DFT results

- RhRuSi₂Sr₂ (space group P4̄m2): DFT (PBEsol) resistivity times mean free path, ρλ (in the basal plane) 21.01 10⁻¹⁶ Ω m², resistivity times mean free path, ρλ (along c) 17.82 10⁻¹⁶ Ω m², Poisson's ratio (Hill average) 0.164, longitudinal speed of sound in a polycrystal 3.857 km/s, transverse speed of sound in a polycrystal 2.445 km/s, elastic Debye temperature 283.7 K
- Ga4As2PSb (space group I-4): PET-OMat-S (machine-learned potential) volume 24.5 Å³/atom
- PtTe₅ (space group Cmmm), at 1.5 GPa: optPBE-vdW lowest optical phonon at the zone centre (negative if imaginary) 31.52 cm⁻¹
- NiPt (space group Pm3̄m), on the lattice of NiAl: DFT (PBEsol) magnetic moment 0.00 μB/atom [measured: unstrained Ni0.5Pt0.5 (alloy, Fm-3m): saturation moment per atom 0.22 μB (average moment per atom)]
- K₃SSc₃Se₂Te₃ (space group Cm): DFT (PBEsol) hole mass (harmonic mean over directions) 0.308 m_e, shear modulus (Hill average) 24.18 GPa, Young's modulus (Hill average) 60.12 GPa, highest zone-centre vibration of the computed cell 271.2 cm⁻¹, energy of mixing from KScSeTe and KScSTe in the R3m structure 0.767 meV/atom, Poisson's ratio (Hill average) 0.243
- HfS₈Sn₃ (space group R3̄m): DFT (r2SCAN) volume 23.6 Å³/atom
- Al₃GaInP₅ (space group R3m): r2SCAN+D3(BJ) mean electronic relative permittivity 8.113, long-wavelength refractive index (mean over directions) 2.848
- CaPbSSe (space group R3m): PET-OMAD-S (machine-learned potential) bulk modulus 51 GPa
- InSSbSe₂ (space group P3m1): HSE06+D3(BJ) lowest optical phonon at the zone centre (negative if imaginary) 45.42 cm⁻¹
- C₆Si₅Ti (space group P3m1): DFT (PBEsol) electron effective mass 0.51 m_e
- α-bismuth(III) oxide (space group P2₁/c), at 10 GPa: DFT (r2SCAN) calculated smallest direct gap 2.764 eV [measured: Bi2O3 (β, tetragonal, P-421c) at ambient pressure: band gap 2.58 eV]
- Cr₃IrPt₂Zr₆ (space group Cmmm): BLYP (remark: doubtful: it includes the strain energy of another functional's geometry) energy of mixing from Zr2CrPt and Zr2CrIr in the P4/mmm structure -0.487 meV/atom
- S₄Te₂Zr₃ (space group P3̄m1), at 1.5 GPa: rVV10 (remark: without LO-TO splitting) highest zone-center phonon 314 cm-1
- Mo2GaC (space group R3m): hybrid DFT (HSE06) (remark: doubtful: it includes the strain energy of another functional's geometry) formation energy -0.14 eV/atom
- hexagonal GePd₂: HISS volume 14.8 Å³/atom
- AsBeCs₂PRb₂ (space group R3m): DFT (r2SCAN) lattice constant a 5.945 Å, lattice constant c 27.40 Å, density 3.277 g/cm³, mean distance to the nearest neighbour 2.930 Å, shortest distance from P to its first shell of neighbours 1.982 Å, longest distance from P to its first shell of neighbours 1.982 Å
- Re₃Si (space group Pm3̄n): hybrid DFT (HSE06) formation energy 0.22 eV/atom [measured: Re3Si (phase not stated): formation enthalpy -12.6 kcal/mol (298 K)]
- S₈TaV₂W (space group Pmm2), +0.8% biaxial strain in the (010) plane: r2SCAN+D3(BJ) longest distance from V to its first shell of neighbours 2.410 Å, strain normal to the (010) plane -0.280 %
- InSc2Zr (space group P4/mmm): r2SCAN+SOC density of states within about 0.2 eV of the Fermi level 0.864 states/eV per atom, mean Fermi velocity 3.205 10⁵ m/s
- Sr2MnZnO2Te2 (space group Cm): LDA+U magnetic moment 0.00 μB/atom
- AgAuGaPd (space group I4̄m2): DFT (PBEsol) volume 15.6 Å³/atom
- AlGeRu₂ (space group P4/mmm): DFT (r2SCAN) (remark: doubtful: the cell and its end members may not have kept one structure) energy of mixing from RuAl and RuGe in the Pm-3m structure -50.43 meV/atom
- NaLuS₂ (sodium lutetium sulfide) (space group R3̄m), -1.5% biaxial strain in the (0001) plane: rev-vdW-DF2 volume 21.0 Å³/atom [measured: unstrained NaLuS2 (R-3m): volume 21.49 Å³/atom (293 K, diffraction)]
- FeMn₂Rh₃Zr₆ (space group Cmmm): DFT (PBEsol) (remark: doubtful: it relaxed to a cell whose proportions differ from the given one's by over 8%) volume 16.3 Å³/atom
- Al₂BaSr (space group Amm2): DFT (PBEsol) formation energy -0.13 eV/atom
- Ti2AgCu (space group P4mm): DFT (PBEsol) resistivity at 300 K 18.0 μΩ cm
- Na2InGaSe4 (space group I-4): hybrid DFT (HSE06) calculated smallest direct gap 2.569 eV
- HfIn₂MgO₆ (space group R3): DFT (PBEsol) electron effective mass 0.31 m_e
- GaIn₂P₃ (space group I4̄m2): hybrid DFT (HSE06) calculated band gap 1.63 eV
- Ni₂B (dinickel boride) (space group I4/mcm), +2.4% uniaxial strain along [001]: WC density of states within about 0.2 eV of the Fermi level 0.585 states/eV per atom
- CGaV₂ MAX phase, +3% biaxial strain in the (0001) plane, other dimensions held: hybrid DFT (HSE06) density of states within about 0.2 eV of the Fermi level 0.444 states/eV per atom, energy relative to the unstrained cell 28.51 meV/atom, mean in-plane stress, positive in tension 11.74 GPa
- Na2AuCuSe2 (space group C2/m): SevenNet-0 (machine-learned potential) (remark: without LO-TO splitting) highest zone-center phonon 284 cm-1